With PET-OMat-S+D3(BJ) (machine-learned potential), we obtain for sulphur (space group P3₂21, no. 154) (remark: doubtful: it relaxed to a cell whose proportions differ from the given one's by over 8%; without LO-TO splitting) a highest-frequency Γ mode without LO–TO splitting of 492 cm-1. Measurements on S (Fddd) find a highest zone-centre phonon of 477 cm⁻¹ (the highest of the modes with A_g symmetry, below 20 K, by vibrational spectroscopy).
With DD-r²SCANH, we obtain for SnZnTeO₆ (space group P312, no. 149) a theoretical minimum direct band gap of 4.578 eV.
Calculations on SbPSe (space group Immm, no. 71) with r2SCAN yield an average DOS within approximately ±0.2 eV of the Fermi level of 0.680 states/eV per atom.
With PET-OMAD-S+D3(BJ) (machine-learned potential), we obtain for ordered In₀.₂₅Ga₀.₂₅Al₀.₅Sb (space group P-4m2, no. 115) a cell volume per atom of 29.2 A^3/atom.